Calculated properties

With AM05, we obtain for MgMnRu2 (space group R-3m) (remark: doubtful: it includes the strain energy of another functional's geometry) a ΔH$_{f}$ of 0.21 eV atom⁻¹.
With MS-PBEl, we obtain for cubic Pd$_{3}$Sb (space group No. 221) an average DOS within approximately ±0.2 eV of the Fermi level of 0.741 states/eV per atom and a Fermi-surface average of v$_{F}$ of 3.849 10⁵ m/s.
With HSE06 hybrid DFT, we obtain for trigonal Au$_{7}$Ni$_{2}$ (space group No. 162) (-1.5% [1$\bar{1}$00] uniaxial strain, lateral dimensions fixed) an average DOS within approximately ±0.2 eV of the Fermi level of 0.381 states/eV per atom, a strain-induced change in total energy of 2.562 meV per atom and a tension-positive uniaxial stress of -3.446 GPa.
Calculations on a nanosheet of Sn$_{3}$S$_{4}$Se$_{2}$ with DFT (PBEsol) yield a unit-cell parameter a of 3.699 Å, a unit-cell parameter b of 19.19 Å, an average nearest-neighbour interatomic distance of 2.595 Å and a thickness between the outermost atoms of 3.272 Å.
With optB88-vdW, we obtain for tetragonal Cs$_{3}$RbO$_{2}$ (space group No. 115) a computed electronic band gap of 1.45 eV.
With r2SCAN meta-GGA, we obtain for GaB5P6 (space group P3m1) (-1.5% biaxial strain in the (10-10) plane) a volume per atom of 12.6 Å³ per atom.
With r2SCAN meta-GGA, we obtain for tetragonal HgInGa$_{4}$Se$_{8}$ (space group No. 111) (-1% isotropic strain within the (001) plane) a unit-cell parameter a of 5.571 Å, a c-axis length of 12.13 Å, a D$_{calc}$ of 5.405 g/cm3, an average nearest-neighbour interatomic distance of 2.490 Å, a shortest Se–neighbor distance in the first coordination shell of 2.449 Å and a distance from Se to its farthest first-shell neighbor of 2.744 Å.
Calculations on TaPt6Ga (space group Amm2) with MACE-MPA-0 (machine-learned potential) yield a K$_{0}$ of 243 GPa.
Calculations on triclinic Cd$_{2}$Sn$_{2}$HgTe$_{5}$ (space group No. 2) (P$\bar{1}$ chemical order, 56% hetero-pairs) with PET-OMAD-S (machine-learned potential) yield a ΔH$_{f}$ of -0.25 eV atom⁻¹.
With rev-vdW-DF2, we obtain for orthorhombic VSe$_{5}$ (space group No. 63) (non-spin-polarized) (remark: doubtful) an average DOS within approximately ±0.4 eV of the Fermi level of 0.512 states/eV per atom.
With r2SCAN meta-GGA, we obtain for orthorhombic Mg$_{6}$CuGa (space group No. 38) (+0.75% shear deformation between [100] and [010]) a strain-induced change in total energy of 0.082 meV per atom and a shearing stress of 0.201 GPa.
Calculations on triclinic SrCaTi$_{4}$O$_{10}$ (space group No. 1) (-1% isotropic strain within the (100) plane) with PET-MAD-S 1.6 (machine-learned potential) yield a volume per atom of 12.8 Å³ per atom.
With vdW-DF3-opt1, we obtain for triclinic C$_{24}$H$_{18}$N$_{6}$ (space group No. 2) a volume per atom of 9.4 Å³ per atom. Measurements on C24H18N6 (P-1) find a volume of 10.20 Å³/atom (298 K, diffraction).
With BEEF-vdW, we obtain for full-Heusler FeCo$_{2}$In an average DOS within approximately ±0.2 eV of the Fermi level of 0.437 states/eV per atom, a Fermi-surface average of v$_{F}$ of 4.692 10⁵ m/s, a DOS spin polarization near E$_{F}$ of -5.46 %, a Voigt–Reuss–Hill shear modulus of 61.69 GPa, a VRH Young's modulus of 162.8 GPa and an elastic stiffness c11 of 198.3 GPa.
With DFT (PBEsol), we obtain for orthorhombic K$_{2}$SiAsP (space group No. 46) (-2.4% strain applied along the [001] axis) a volume per atom of 27.5 Å³ per atom.
With HSE06 hybrid DFT, we obtain for cubic Sn$_{6}$SiO$_{8}$ (space group No. 216) a unit-cell parameter a of 10.37 Å, a D$_{calc}$ of 5.165 g/cm3 and an average nearest-neighbour interatomic distance of 1.937 Å.
Calculations on rhombohedral LiSc$_{2}$BiO$_{6}$ (space group No. 146) (R3 chemical order, 100% hetero-pairs) with HSE06 hybrid DFT yield a volume per atom of 12.1 Å³ per atom.
With rMS-RPBEl, we obtain for cubic HfNb$_{3}$Co$_{8}$Al$_{4}$ (space group No. 221) a magnetic moment per atom of 0.44 μB per atom.
Calculations on monoclinic Y$_{3}$Ni$_{4}$Zn$_{2}$ (space group No. 12) with r2SCAN meta-GGA yield a mean first-shell distance at the Y site of 2.996 Å.
Calculations on monoclinic YScO$_{4}$ (space group No. 8) (+1% (001) biaxial strain, out-of-plane dimension fixed) with HSE06 hybrid DFT yield a CBM effective mass of 1.37 m₀.
Calculations on MgCdZn2Se2S2 (space group Cm) with DFT (PBEsol) yield a static relative permittivity of 9.2.
Calculations on orthorhombic MnFePdNi (space group No. 47) (under an applied pressure of 3 GPa) with DFT (PBEsol) yield a unit-cell parameter a of 3.616 Å, a unit-cell parameter b of 3.626 Å, a c-axis length of 3.654 Å, a D$_{calc}$ of 9.561 g/cm3, an average nearest-neighbour interatomic distance of 2.560 Å and a mean Pd-site bond distance (CN = 12) of 2.568 Å.
Calculations on rhombohedral GaIn$_{4}$AsP$_{4}$ (space group No. 160) with rMS-RPBEl yield a CBM effective mass of 0.06 m₀.
With DFT-LDA, we obtain for Rb2K2ZnP2 (space group R-3m) (+3.6% uniaxial strain along [1-100]) a strain-induced change in total energy of 3.896 meV per atom and a tension-positive uniaxial stress of 1.020 GPa.